Crystal, Space group, System, Theory, ΔEf [eV per atom], experiment
Na2W2O7, P21/c, -, r2SCAN meta-GGA, -2.29, Na2W2O7 (Cmce): formation enthalpy = -2.266 eV/atom (298 K)
Pt3Ta2Se4S4, Pbam, -, r2SCAN+rVV10, -0.81, -
Nb40Rb2Sb11Te4I2, Imm2, -, DFT (PBEsol), -0.38, -
GaHf2C, P6_3/mmc, -, r2SCAN meta-GGA, -0.85, -
Ga5As3S3, Pmm2, -, r2SCAN+rVV10, -0.59, -
AlCo2Fe4Mn, Pmma, -, r2SCAN meta-GGA, -0.17, -
RbNbO3, P-1, -, r2SCAN meta-GGA, -2.71, -
Pt2LiGe, I4/mcm, -, r2SCAN meta-GGA, -0.46, -
BaSi2Te5, Fd-3m, -, r2SCAN meta-GGA, -0.60, -
ottemannite tin sesquisulfide, Pnma, -, r2SCAN+rVV10, -0.52, formation enthalpy = -63 kcal/mol (298 K)
MnCd3Ag8Ge4Te8Se8, C2, -, r2SCAN+rVV10, -0.25, -
Hf3CsB9, P-3m1, -, r2SCAN meta-GGA, -0.54, -
NdBi15SbOSe10, Pm, -, r2SCAN+rVV10, -0.47, -
InO(OH) (indium oxyhydroxide), Pmn2_1, -, HSE06+D3, -1.50, -
SnTi2Pb3O12, P-1, -, r2SCAN+rVV10, -1.96, -
Ba3PdV4(PO4)8, P1, -, r2SCAN+U, -2.62, -
In2Hf2N, P6_3/mmc, -, r2SCAN meta-GGA, -0.90, -
Ti2TaO2N, Pmm2, -, r2SCAN meta-GGA, -2.30, -
In2CaSe4, Cccm, -, HSE06+D3, -1.10, -
ordered Ga0.25Al0.75GeAsO6, P-3, -, r2SCAN+rVV10, -1.98, -
Nd4As3Se, I4/mmm, -, r2SCAN+rVV10, -1.94, -
MgAl6SiP8, Pm, -, r2SCAN meta-GGA, -0.67, -
ordered Hg0.4Cd0.6S, I-4m2, -, r2SCAN+rVV10, -0.55, -
Ta4Ir4Sr4Ba3KO24, P-3m1, -, r2SCAN meta-GGA, -2.58, -
ordered InSb0.25As0.25P0.5, Pc, -, r2SCAN+rVV10, -0.29, -
Ni2Co, P-3m1, -, r2SCAN meta-GGA, 0.00, -
irarsite (IrAsS), P2_13, -, HSE06 hybrid DFT, -0.78, -
PbV2O6 (lead metavanadate), C2/c, -, r2SCAN meta-GGA, -2.29, PbV2O6 (Pnma): formation enthalpy = -1842 kJ/mol (room-temperature solution calorimetry)
IrTe, P-3m1, -, r2SCAN+D4, 0.09, -
GeSb6Te4, R-3m, NM calculation, r2SCAN+rVV10, -0.06, -
Zn2VO4, Imma, -, r2SCAN+U, -2.02, -
ZnZr6Sb2, P-62m, -, r2SCAN meta-GGA, -0.62, -